Computed values

| compound | symmetry | case | functional | remark | calculated bandgap [eV] | experiment |
|---|---|---|---|---|---|---|
| Cs2AuMnBr6 | I4/mmm | (100) surface, 11.6 Å film | DFT-r2SCAN | - | 0.91 | - |
| rhombohedral potassium lanthanum sulfide(11-20) | R-3m | 4.2 Å film | DFT-HSE06 | - | 3.83 | KLaS2 (R-3m): band gap 3.82 eV (doped, band edge in photoluminescence excitation) |
| rhombohedral BaBiO3 | R-3 | - | DFT-PBEsol | doubtful: the gap is so narrow that the bands may be crossed or inverted | 0.11 | - |
| triclinic antimony phosphide | P-1 | nanosheet, 4 layers | DFT (LDA) | - | 0.00 | - |
| orthorhombic CdZnTe2(110) | Pmc21 | 7.7 Å film | HSE12s | - | 2.39 | - |
| orthorhombic RbSb(001) | P212121 | 19.1 Å film | DFT-HSE06 | - | 1.24 | bulk RbSb (P212121): band gap 0.88 eV |
| trigonal Ni2Zn2Ge | P-3m1 | - | DFT-HSE06 | - | 0.00 | - |
| tetragonal In2GaP2Sb | I-4m2 | - | DFT-HSE06 | - | 0.77 | - |
| trigonal In4NP3(11-20) | P3m1 | 4.0 Å film | DFT-r2SCAN | - | 2.12 | - |
| YPdZn | P-62m | (10-10) surface, 6.2 Å film | DFT-PBEsol | - | 0.00 | - |
| orthorhombic Al4In2PSb5 | Aem2 | - | N12-SX | - | 1.39 | - |
| Y3C2 | R-3m | - | DFT-HSE06 | - | 0.00 | - |
| tetragonal MgHgGePbP4 | I-4 | - | DFT-PBEsol | - | 0.20 | - |
| Au8Ag | - | slab model of the (110) surface, about 12 Å thick ({100} on the underlying cubic axes) | DFT-HSE06 | - | 0.00 | - |
| orthorhombic astatine | Cmce | nanosheet, 3 layers | HSE12s | - | 1.34 | - |
| tetragonal dichromium boride(100) | I4/mcm | 5.1 Å film | DFT-r2SCAN | doubtful | 0.00 | bulk Cr2B (tetragonal, I4/mcm): band gap 0 eV (metallic, no gap) |
| orthorhombic HfZr2Tl6Ga3 | Fmmm | - | HSE12s | - | 0.00 | - |
| orthorhombic La2NiS(001) | Cmcm | 4.1 Å film | DFT-HSE06 | - | 0.00 | - |
| orthorhombic VNi | Pmma | - | DFT-r2SCAN | - | 0.00 | - |
| monoclinic In3GaS4 | Cm | - | HSE06+D3(BJ) | - | 1.75 | - |
| monoclinic LaYTa2O8 | C2 | - | DFT-HSE06 | - | 5.62 | - |
| tetragonal MnFe3Co2SnSi | P-4m2 | - | DFT-HSE06 | doubtful: the cell isn't fully relaxed | 0.00 | - |
| Zr3NbFe4P4 | Pm | - | DFT-PBEsol | - | 0.00 | - |
| LaSeCl | Pnma | - | HISS | - | 2.44 | - |